crystal; space group; system; method; result; expt.
HfSiO4 (hafnium silicate); F-43m, No. 216; -; DFT-PBE; "modulus of rigidity (Hill average) 21.86 GPa; Young's modulus (Voigt–Reuss–Hill average) 61.38 GPa; second-order elastic constant C11 126.2 GPa; second-order elastic constant C12 97.00 GPa; second-order elastic constant C44 28.61 GPa"; HfSiO4 (I41/amd): Young's modulus = 297 GPa (powder, nanoindentation)
zincblende magnesium sulfide; -; -; DFT (LDA); "modulus of rigidity (Hill average) 17.46 GPa; Young's modulus (Voigt–Reuss–Hill average) 47.63 GPa; second-order elastic constant C11 70.92 GPa; second-order elastic constant C12 52.13 GPa; second-order elastic constant C44 26.41 GPa"; -
YScN2; P4/mmm, No. 123; -; DFT-PBE; "modulus of rigidity (Hill average) 132.8 GPa; Young's modulus (Voigt–Reuss–Hill average) 317.4 GPa; second-order elastic constant C11 352.0 GPa; second-order elastic constant C12 77.86 GPa; second-order elastic constant C13 89.63 GPa; second-order elastic constant C33 345.3 GPa"; -
Pd3Fe2Mn; Pmmm, No. 47; -; MACE-MPA-0 (machine-learned potential); "modulus of rigidity (Hill average) 67.32 GPa; Young's modulus (Voigt–Reuss–Hill average) 176.6 GPa; Hill-averaged Poisson ratio 0.312; longitudinal sound speed in the polycrystalline material 5.131 km/s; polycrystalline shear wave velocity 2.684 km/s; Debye temperature derived from elastic moduli 367.5 K"; -
In3P2As; I-4m2, No. 119; -; PET-OMat-S (machine-learned potential); "modulus of rigidity (Hill average) 29.37 GPa; Young's modulus (Voigt–Reuss–Hill average) 74.58 GPa; second-order elastic constant C11 99.41 GPa; second-order elastic constant C12 21.44 GPa; second-order elastic constant C13 41.13 GPa; second-order elastic constant C33 79.20 GPa"; -
GaIn3Se2S2; R3m, No. 160; -; MACE-MPA-0+D3(BJ) (machine-learned potential); "modulus of rigidity (Hill average) 17.07 GPa; Young's modulus (Voigt–Reuss–Hill average) 43.13 GPa; second-order elastic constant C11 76.42 GPa; second-order elastic constant C12 30.88 GPa; second-order elastic constant C13 9.09 GPa; second-order elastic constant C33 42.28 GPa"; -
NbTa2C3; P-3m1, No. 164; -; PET-OMat-S (machine-learned potential); "modulus of rigidity (Hill average) 174.0 GPa; Young's modulus (Voigt–Reuss–Hill average) 438.5 GPa; second-order elastic constant C11 524.6 GPa; second-order elastic constant C12 176.5 GPa; second-order elastic constant C13 213.3 GPa; second-order elastic constant C33 486.8 GPa"; -
RbF; F-43m; -; SevenNet-0 (machine-learned potential); "modulus of rigidity (Hill average) 9.50 GPa; Young's modulus (Voigt–Reuss–Hill average) 24.82 GPa; ΔE relative to the B1 phase 89.80 meV atom⁻¹; Hill-averaged Poisson ratio 0.306"; "RbF (NaCl structure, Fm-3m): Young's modulus = 33.35 GPa (polycrystal, 298 K, Voigt-Reuss-Hill average of single-crystal constants, from single-crystal elastic constants); RbF (rock salt, Fm-3m): Poisson's ratio = 0.303 (single crystal, 300 K, Hill average from single-crystal constants, ultrasonic pulse); RbF (rocksalt, Fm-3m): shear modulus = 13 GPa"
ZnCd2S3; I-4m2, No. 119; -; DFT-PBE; "modulus of rigidity (Hill average) 20.98 GPa; Young's modulus (Voigt–Reuss–Hill average) 56.20 GPa; second-order elastic constant C11 91.97 GPa; second-order elastic constant C12 31.16 GPa; second-order elastic constant C13 50.37 GPa"; -
SnSi7; P-4m2; on the lattice of GeSi7; DFT-PBEsol; "modulus of rigidity (Hill average) 51.08 GPa; Young's modulus (Voigt–Reuss–Hill average) 132.2 GPa; second-order elastic constant C11 178.7 GPa; second-order elastic constant C12 61.56 GPa; second-order elastic constant C13 81.52 GPa; second-order elastic constant C33 155.4 GPa"; -
SnZn2GeO6; R3, No. 146; -; SevenNet-0 (machine-learned potential); "modulus of rigidity (Hill average) 74.88 GPa; Young's modulus (Voigt–Reuss–Hill average) 197.7 GPa; second-order elastic constant C11 312.9 GPa; second-order elastic constant C12 153.6 GPa; second-order elastic constant C13 118.6 GPa; second-order elastic constant C33 257.5 GPa"; -
InMg6LiO8; P4/mmm, No. 123; -; PET-OMat-S+D3(BJ) (machine-learned potential); "modulus of rigidity (Hill average) 103.8 GPa; Young's modulus (Voigt–Reuss–Hill average) 254.3 GPa; second-order elastic constant C11 278.8 GPa; second-order elastic constant C12 94.07 GPa; second-order elastic constant C13 96.99 GPa; second-order elastic constant C33 257.0 GPa"; -
Al4NP3; R3m, No. 160; in the Ga4NP3 lattice; PET-MAD-S 1.6 (machine-learned potential); "modulus of rigidity (Hill average) 50.58 GPa; Young's modulus (Voigt–Reuss–Hill average) 128.9 GPa; second-order elastic constant C11 155.5 GPa; second-order elastic constant C12 68.56 GPa; second-order elastic constant C13 47.93 GPa; second-order elastic constant C33 220.2 GPa"; -
ScInO3; R32, No. 155; -; MACE-MPA-0 (machine-learned potential); "modulus of rigidity (Hill average) 68.54 GPa; Young's modulus (Voigt–Reuss–Hill average) 179.9 GPa; second-order elastic constant C11 270.1 GPa; second-order elastic constant C12 133.6 GPa; second-order elastic constant C13 104.8 GPa; second-order elastic constant C33 226.3 GPa"; -
AlGaIn3P5; Cm, No. 8; -; SevenNet-l3i5 (machine-learned potential); "modulus of rigidity (Hill average) 37.31 GPa; Young's modulus (Voigt–Reuss–Hill average) 92.95 GPa"; -
half-Heusler FeTaSb; F-43m, No. 216; -; MACE-MPA-0+D3(BJ) (machine-learned potential); "modulus of rigidity (Hill average) 70.69 GPa; Young's modulus (Voigt–Reuss–Hill average) 193.7 GPa; second-order elastic constant C11 384.6 GPa; second-order elastic constant C12 179.6 GPa; second-order elastic constant C44 54.91 GPa; Hill-averaged Poisson ratio 0.370"; -
TiTaPb2O6; Fm-3m, No. 225; -; MACE-MPA-0 (machine-learned potential); "modulus of rigidity (Hill average) 64.62 GPa; Young's modulus (Voigt–Reuss–Hill average) 170.5 GPa; second-order elastic constant C11 241.9 GPa; second-order elastic constant C12 115.0 GPa; second-order elastic constant C44 65.42 GPa; Hill-averaged Poisson ratio 0.319"; -
Ta2CSi; Pmm2; -; PET-MAD-S 1.6 (machine-learned potential); "modulus of rigidity (Hill average) 83.19 GPa; Young's modulus (Voigt–Reuss–Hill average) 219.9 GPa; Hill-averaged Poisson ratio 0.322; longitudinal sound speed in the polycrystalline material 5.200 km/s; polycrystalline shear wave velocity 2.665 km/s; Debye temperature derived from elastic moduli 366.6 K"; -
Bi2FeMnCa; I-4m2, No. 119; -; PET-OMat-S (machine-learned potential); "modulus of rigidity (Hill average) 15.93 GPa; Young's modulus (Voigt–Reuss–Hill average) 42.63 GPa; second-order elastic constant C11 52.86 GPa; second-order elastic constant C12 40.50 GPa; second-order elastic constant C13 35.53 GPa; second-order elastic constant C33 67.67 GPa"; -
Cd2SeTe; P3m1; -; DFT-PBEsol; "modulus of rigidity (Hill average) 14.06 GPa; Young's modulus (Voigt–Reuss–Hill average) 38.28 GPa; ΔE relative to P-4m2 6.06 meV atom⁻¹"; -
Ge3Si2C; I-4m2; -; SevenNet-l3i5 (machine-learned potential); "modulus of rigidity (Hill average) 33.25 GPa; Young's modulus (Voigt–Reuss–Hill average) 88.87 GPa; second-order elastic constant C11 119.6 GPa; second-order elastic constant C12 56.83 GPa; second-order elastic constant C13 83.91 GPa; second-order elastic constant C33 149.3 GPa"; -
ordered Sn0.5Ge0.5S; R-3m, No. 166; -; MACE-MPA-0 (machine-learned potential); "modulus of rigidity (Hill average) 25.83 GPa; Young's modulus (Voigt–Reuss–Hill average) 68.45 GPa; second-order elastic constant C11 95.47 GPa; second-order elastic constant C12 39.56 GPa; second-order elastic constant C13 56.58 GPa; second-order elastic constant C33 91.36 GPa"; -
Al2Co; P-3m1, No. 164; -; PET-OMat-S (machine-learned potential); "modulus of rigidity (Hill average) 51.20 GPa; Young's modulus (Voigt–Reuss–Hill average) 133.9 GPa; second-order elastic constant C11 179.9 GPa; second-order elastic constant C12 102.8 GPa; second-order elastic constant C13 52.01 GPa; second-order elastic constant C33 272.5 GPa"; -
B20 nickel monosilicide; -; -; PET-MAD-S 1.6 (machine-learned potential); "modulus of rigidity (Hill average) 17.20 GPa; Young's modulus (Voigt–Reuss–Hill average) 49.85 GPa; second-order elastic constant C11 177.1 GPa; second-order elastic constant C12 157.3 GPa; second-order elastic constant C44 24.96 GPa; Hill-averaged Poisson ratio 0.449"; NiSi (Pnma): Young's modulus = 132 GPa (average for polycrystalline thin film)
HfMoCN; P3m1; -; SevenNet-l3i5 (machine-learned potential); "modulus of rigidity (Hill average) 118.0 GPa; Young's modulus (Voigt–Reuss–Hill average) 316.9 GPa; second-order elastic constant C11 469.8 GPa; second-order elastic constant C12 235.6 GPa; second-order elastic constant C13 274.0 GPa; second-order elastic constant C33 523.4 GPa"; -
ZnPb2SSe2; Cm, No. 8; -; MACE-MPA-0 (machine-learned potential); "modulus of rigidity (Hill average) 6.60 GPa; Young's modulus (Voigt–Reuss–Hill average) 16.67 GPa; Hill-averaged Poisson ratio 0.263; longitudinal sound speed in the polycrystalline material 1.794 km/s; polycrystalline shear wave velocity 1.017 km/s; Debye temperature derived from elastic moduli 109.5 K"; -
body-centered cubic niobium; -; -; GFN1-xTB (tight binding); "modulus of rigidity (Hill average) 35.93 GPa; Young's modulus (Voigt–Reuss–Hill average) 96.15 GPa; second-order elastic constant C11 140.7 GPa; second-order elastic constant C12 78.11 GPa; second-order elastic constant C44 39.38 GPa; Hill-averaged Poisson ratio 0.338"; shear modulus = 38 GPa (bcc), Young's modulus = 104 GPa (bcc, polycrystal, 298 K, commercial purity), C11 = 246.5 GPa (bcc, single crystal, 300 K), C12 = 134.5 GPa (bcc, single crystal, 300 K), C44 = 29 GPa (bcc), Poisson's ratio = 0.397 (bcc, 298 K)
wurtzite CdSe; P63mc; -; WC; "modulus of rigidity (Hill average) 14.88 GPa; Young's modulus (Voigt–Reuss–Hill average) 40.80 GPa; ΔE relative to the ZB phase 1.21 meV atom⁻¹"; shear modulus = 15 GPa (polycrystal, 298 K), Young's modulus = 50 GPa
InS (indium monosulfide); P6_3/mmc, No. 194; -; PET-OMat-S+D3(BJ) (machine-learned potential); "modulus of rigidity (Hill average) 17.79 GPa; Young's modulus (Voigt–Reuss–Hill average) 44.81 GPa; second-order elastic constant C11 75.28 GPa; second-order elastic constant C12 22.87 GPa; second-order elastic constant C13 12.52 GPa; second-order elastic constant C33 44.76 GPa"; -
In2NiO4 spinel; -; -; PET-OMat-S (machine-learned potential); "modulus of rigidity (Hill average) 26.74 GPa; Young's modulus (Voigt–Reuss–Hill average) 75.32 GPa; second-order elastic constant C11 143.8 GPa; second-order elastic constant C12 133.2 GPa; second-order elastic constant C44 65.75 GPa; Hill-averaged Poisson ratio 0.408"; -
ordered BiTe0.5Se0.5; P3m1, No. 156; -; GFN1-xTB (tight binding); "modulus of rigidity (Hill average) 22.68 GPa; Young's modulus (Voigt–Reuss–Hill average) 61.69 GPa; second-order elastic constant C11 112.9 GPa; second-order elastic constant C12 42.49 GPa; second-order elastic constant C13 65.52 GPa; second-order elastic constant C33 87.92 GPa"; -
Cd3Zn5S5Se3; Cm; -; Stillinger-Weber (force field); "modulus of rigidity (Hill average) 34.38 GPa; Young's modulus (Voigt–Reuss–Hill average) 89.06 GPa"; -